DFT results

formula & symmetry & system & lab value & method & remark & result \\
\hline
VLaO$_{4}$ & #125 & - & - & HSE06 & - & formation energy -3.07 eV per atom \\
PtMg$_{2}$Ca & #62 & substitutional Li impurity at the Mg site, 1 in 16 & - & HSE06 & - & density of states within about 0.4 eV of the Fermi level 0.415 states/eV per atom \\
beta-AlAgO$_{2}$ & - & substitutional Fe impurity at the Al site, 1 in 8 & undoped AlAgO2 (Pna21): band gap = 2.83 eV & mBEEF & - & computed widest gap near the Fermi level 1.347 eV; computed gap between filled and empty levels 1.347 eV \\
Al$_{5}$Ti$_{2}$Zr & #12 & neutral vacant Zr site, 32-atom cell, from the pure elements & - & mBEEF & doubtful: it includes the strain energy of another functional's geometry & formation energy 2.97 eV \\
Zr$_{4}$ScN$_{4}$ & #87 & - & - & MS-B86bl & - & density of states within about 0.4 eV of the Fermi level 0.356 states/eV per atom \\
TiNi2CuAl2 & Amm2 & (010) surface, 6.3 Å film & - & PBEsol & - & work function 4.57 eV \\
Mg5ZnN4 & Pmmn & As substituting for N (6-fold site), 1 in 16 & - & HSE06 & - & computed widest gap near the Fermi level 1.528 eV; computed gap between filled and empty levels 1.528 eV \\
HfTiNi & Pnma & - & - & HSE06 & - & computed band gap 0.00 eV \\
SnCr$_{2}$Ag$_{2}$S$_{6}$ & #12 & - & - & PBEsol & - & mean electron effective mass 0.80 electron masses \\
PbRu2O6 & P-31m & - & - & MACE-MPA-0 (machine-learned potential) & - & formation energy -1.15 eV per atom \\
Cr$_{3}$Zr$_{2}$Si & #194 & substitutional Mn impurity at the Cr site, 1 in 18 & - & HSE06 & - & substitution energy 0.29 eV \\
Al$_{5}$Fe & #51 & (001) face, 20.8 Å film & - & r2SCAN & - & work function 4.37 eV \\
In$_{5}$NiMg & #123 & substitutional Ag impurity at the Mg site, 1 in 4 & - & PBEsol & - & density of states within about 0.4 eV of the Fermi level 0.447 states/eV per atom \\
U3Fe2NiAl3 & P-62m & Cd substituting for Al, 1 in 9 & - & PBEsol & doubtful & density of states within about 0.4 eV of the Fermi level 1.642 states/eV per atom; spin polarisation near the Fermi level 41.20 %; net spin moment of the cell 9.227 μB; largest spin moment on one atom 1.280 μB \\
PdScP & #189 & (10-10) face, 22.6 Å film & - & r²SCAN+SOC & - & computed band gap 0.00 eV \\
CoOs3Ga & Cm & - & - & r2SCAN & - & density of states within about 0.4 eV of the Fermi level 0.957 states/eV per atom; energy of mixing from Os4Ga and Co4Ga in the I4/m structure 43.10 meV/atom \\
NiLaSrO$_{4}$ & #107 & - & - & HSE06 & - & density of states within about 0.4 eV of the Fermi level 0.090 states/eV per atom; spin polarisation near the Fermi level 100 %; largest spin moment on one atom 1.204 μB \\
Pt$_{2}$IrY$_{3}$Mg$_{3}$ & #157 & neutral N interstitial, 27-atom cell, from the pure elements & - & mBEEF & doubtful: it includes the strain energy of another functional's geometry & formation energy -1.16 eV \\
Al$_{5}$Cu$_{3}$NiCo & #99 & substitutional Cd impurity at the Al site (site 5 of 5), 1 in 20 & - & PBEsol & - & substitution energy 1.03 eV \\
Al$_{2}$Hf$_{8}$C$_{3}$N$_{3}$ & #164 & - & - & r2SCAN & - & lattice constant a 3.247 Å; lattice constant c 24.69 Å \\
InGaSSe & R3m & Ge substituting for Ga (next to 1 In and 3 Se), 1 in 8 & - & r²SCAN+D3(BJ) & - & lattice constant a 3.816 Å; lattice constant c 48.62 Å; mean distance from the doped site to its 4 nearest neighbours 2.579 Å; change in volume per atom 0.840 % \\
A15 V3As & Pm-3n & Zr substituting for V, 1 in 24 & - & r2SCAN & - & lattice constant a 4.741 Å; mean distance from the doped site to its 14 nearest neighbours 2.807 Å; change in volume per atom 2.385 % \\
Ni$_{2}$FeMn & #160 & (11-20) face, 7.3 Å film & - & HSE06 & doubtful: the result may owe much to the strain of another method's geometry & work function 4.01 eV \\
NbVMn2 & P4/mmm & - & - & PBEsol & - & volume 12.7 Å³ per atom \\